Simulation summary

revPBE predicts that the (11-20) surface of HgZnTe2 [R3m] (4.5 Å film) has a CBM depth below vacuum of 3.30 eV. DFT-PBEsol predicts that the (010) surface of C54 titanium disilicide [Fddd] (8.2 Å film) has a WF of 4.57 eV. Measurements on TiSi2 (Fddd) find a work function of 4.53 eV (photoemission in ultrahigh vacuum). PET-OMat-S (machine-learned potential) predicts that Au replacing Ag in InAg [P6̄m2] (1 in 18) has a substitutional energy of -0.33 eV. PET-OMat-S (machine-learned potential) gives the (110) surface of W₃V₂ [C2/m] (12.3 Å film) an E_surf of 3.17 J m-2. HSE06+D3(BJ) gives Si₃GeO₈ [P4̄m2] (remark: doubtful: it includes the strain energy of another functional's geometry) a mixing enthalpy with respect to Fd3̄m SiO₂ and Fd3̄m GeO₂ of 8.221 meV atom⁻¹. PET-OMAD-S (machine-learned potential) gives Nb₂TaN₃ [R32] a volume of 10.7 A^3/atom. PBEsol+D3 predicts that Ga replacing Be in BeNaSb [P6₃/mmc] (under -1.6% of biaxial strain in the (0001) plane, 1 in 8) has a calculated energy of the lowest unoccupied state relative to the highest occupied state of 0.000 eV. DFT-PBE predicts that Ni₂FeMn [Pmmm] has an a-axis lattice constant of 2.620 Å, a unit-cell parameter b of 3.443 Å, a lattice parameter c of 5.245 Å, a ρ_calc of 8.009 g/cc, a mean NN distance of 2.523 Å and a shortest interatomic distance of 2.517 Å. DFT-PBE gives the (112̄0) surface of manganese telluride [P6₃/mmc] (8.4 Å film) (remark: not the ground state) an electronic DOS in a window of about ±0.4 eV centered on the Fermi energy of 0.773 states/eV per atom, a degree of spin polarisation around EF of 5.04 % and a maximum local spin moment of 3.788 μ_B. vdW-DF2 predicts that a neutral S vacancy in a sheet of PdS2 (24-atom cell) has a calculated maximum bandgap in the neighbourhood of the Fermi energy of 0.568 eV and a calculated energy of the lowest unoccupied state relative to the highest occupied state of 0.568 eV. PBE+D3(BJ) gives In3Ga5Se8 [Cm] a formation energy from the elements of -0.52 eV atom⁻¹. DFT-HSE06 predicts that AlGaScInO₆ [Cm] (remark: doubtful: it includes the strain energy of another functional's geometry) has a mixing enthalpy with respect to Cm InGa₂AlO₆ and Cm InSc₂AlO₆ of -65.64 meV atom⁻¹. DFT-PBE predicts that Al₂GaIn₂Sb₅ [Imm2] has a K0 of 42 GPa. DFT-PBE predicts that ZrTaB2 [R-3m] has a formation energy from the elements of -0.56 eV atom⁻¹. DFT-PBEsol predicts that Al replacing Ge in GeSiO₄ [C222₁] (1 in 4) has a total spin magnetic moment of the cell of 1 μ_B and a maximum local spin moment of 0.142 μ_B. DFT-PBEsol predicts that Sn₂Co₄VTi [P4/mmm] has an electronic DOS in a window of about ±0.4 eV centered on the Fermi energy of 0.909 states/eV per atom, a degree of spin polarisation around EF of 4.67 %, a maximum local spin moment of 0.995 μ_B and a mixing enthalpy with respect to Fm3̄m VCo₂Sn and Fm3̄m TiCo₂Sn of 0.030 meV atom⁻¹. DFT-PBE gives the (112̄0) surface of ZnCdS₂ [P3m1] (8.0 Å film) an E_surf of 0.27 J m-2. SevenNet-0+D3(BJ) (machine-learned potential) predicts that a 2D sheet of Ga₃InSe₂S₂ [Pm] (1 layer) has a cleavage energy Ecl of 0.28 J m-2. DFT-r2SCAN gives vanadium replacing Mo in β-molybdenum disilicide (11.1% V) an a-axis lattice constant of 4.587 Å, a lattice parameter c of 6.534 Å, an average distance from the impurity site to the 10 nearest atoms of 2.581 Å and a volume change per atom of -0.671 %. DFT-PBEsol predicts that the (001) surface of sodium borohydride [P4₂/nmc] (14.5 Å film) has a CBM depth below vacuum of 0.94 eV. DFT-r2SCAN predicts that the (112̄0) surface of Sn₂AuNi [P3̄m1] (8.4 Å film) (remark: doubtful: it includes the strain energy of another functional's geometry) has an E_surf of 1.03 J m-2. PBE+rVV10L predicts that the (010) surface of W2GeSi3 [Amm2] (9.2 Å film) has a calculated bandgap energy of 0.00 eV. DFT (LDA) predicts that V₃CN₂ [P3̄m1] has an electronic DOS in a window of about ±0.4 eV centered on the Fermi energy of 0.721 states/eV per atom. DFT-PBE gives B replacing C (next to 3 Hf and 3 W) in Al₂WHf₃C₂ [P3m1] (1 in 8) (remark: doubtful: it includes the strain energy of another functional's geometry) a substitutional energy of 0.20 eV.